In the lab, Co2As2O7 (P-1) shows a volume of 11.81 Å³/atom (295 K, diffraction). When Co2As2O7 [C2/m] is calculated with r2SCAN+U, the volume per atom is 10 Å3/atom.
When Sc3B2H4 [R-3m] is calculated with PBE, the volume per atom is 9 Å3/atom.
When Pb2OF4 [C2/c] is calculated with HSE06, the computed band-gap energy is 2.3 eV.
When HfTaMo4 [F-43m] is calculated with PBE, the volume per atom is 18 Å3/atom.
We ran r2SCAN linear response on Cs2NiF5 [P4/mmm] (transition: Néel) and found that its Weiss constant θ from linear-response J_ij is -307 K, its linear-response magnon bandwidth W is 208 meV and its linear-response magnon speed is 129.5 km s⁻¹.
We ran r2SCAN on RhF6 (rhodium(VI) fluoride) [R-3] and found that its volume per atom is 14 Å3/atom.
We ran r2SCAN+rVV10 on LiPO2F2 (LiDFP) [Cmcm] and found that its theoretical density is 2.70 g/cm^3, its energy relative to competing phases is 0 meV/atom and its cohesive energy of the solid is 4.82 eV/atom.
We ran r2SCAN+rVV10 on HgFe2Se4 [I-4] and found that its theoretical density is 5.98 g/cm^3 and its cohesive energy of the solid is 3.35 eV/atom.
As measured, SiO2 (P3121) has a volume of 12.58 Å³/atom (diffraction). We ran HSE06 on SiO2 (silicon dioxide) [I4/mcm] and found that its volume per atom is 14 Å3/atom.
When GaSe (gallium(II) selenide) [P-6m2] is calculated with r2SCAN+rVV10, the net magnetization is 0.0 μ_B/atom.
When AgIrO3 [R-3c] is calculated with a learned potential, which relaxed it where DFT didn't, the MLIP-relaxed volume is 11.09 Å3/atom, the formation energy of the structure optimised solely with a machine-learnt potential is -0.383 eV/atom and the MLIP hull distance at the MLIP-optimized geometry is 175 meV/atom.
We ran r2SCAN+rVV10 on CsTl4Cl5 [P4/mmm] and found that its formation energy is -1.4 eV/atom.
We ran r2SCAN+rVV10 on ordered CsSn0.5Ge0.5Cl3 [Fm-3m] and found that its theoretical density is 3.59 g/cm^3, its energy relative to competing phases is 54 meV/atom and its cohesive energy of the solid is 3.34 eV/atom.
We ran r2SCAN+U on Ba2CeTaO6 [C2/m] and found that its formation energy is -3.5 eV/atom.
When B2As [C2/m] is calculated with r2SCAN, the volume per atom is 13 Å3/atom.
When Y2FeGa6 [Fm-3m] is calculated with the learned potential PET-OMATPES, at its own relaxed structure and not DFT's, the volume V after geometry optimisation with a machine-learned force field is 18.06 Å3/atom, the MLIP formation energy (MLIP-relaxed structures) is -0.556 eV/atom and the energy relative to competing phases from a machine-learning potential at its own optimized geometries is 5 meV/atom.
When CeOCl (P4/nmm) is measured, the volume is 19.08 Å³/atom (diffraction). When CeOCl (cerium(III) oxychloride) [P4/nmm] is calculated with r2SCAN, the volume per atom is 19 Å3/atom.
We ran r2SCAN on Cd3Sb5O14 [R-3m] and found that its net magnetization is 0.0 μ_B/atom.
In the lab, Fe3ZnN (Pm-3m) shows a saturation moment per atom of 0.9576 μB (5 K, magnetometry). When Fe3ZnN [R-3m] is calculated with r2SCAN (remark: the magnetic order is undecided), the largest site-resolved magnetic moment is 2.38 μ_B, the magnetization is 0.00 T, the abs(P(E_F)) is 0.0 % and the energy of the lowest non-ferromagnetic order relative to the ferromagnetic state is -3.3 meV per magnetic atom.
We ran r2SCAN+U on Ca2MnSF4 [P63/mmc] and found that its volume per atom is 16 Å3/atom.
When KAlGeO4 [Cc] is calculated with PBE, the computed band-gap energy is 3.8 eV.
We ran r2SCAN+U on Pr2NiCrO6 [P21/c] (remark: 4f moments left out) and found that its largest site-resolved magnetic moment is 1.76 μ_B, its magnetization is 0.40 T and its energy of the lowest non-ferromagnetic order relative to the ferromagnetic state is 12 meV per magnetic atom.
When ABW-type CsFeSiO4 is calculated with r2SCAN+U, the formation energy is -2.4 eV/atom.
We ran r2SCAN+U on FeO [I41md] and found that its net magnetization is 0.0 μ_B/atom.